DFT results

AlB2-type CrB2 was studied in HISS (remark: without LO-TO splitting), where its ω_max(Γ) equals 944 cm⁻¹. BaNi3 (R-3m, rhombohedral) (uniaxial strain ε = +1% along [0001]) was studied in r2SCAN (remark: without LO-TO splitting), where its ω_max(Γ) equals 265 cm⁻¹. Within HSE06, MnCo2Ge (Fm-3m, cubic) (-3% (001) biaxial strain) is found to have a magnetic moment per atom of 1.33 μB per atom. In experiments on unstrained MnCo2Ge (Fm-3m), the saturation moment per atom is 1.232 μB. SrCaZn4Bi4 (C2/m, monoclinic) was studied in HSE12s, where its average volume per atom equals 28.7 Å^3/atom.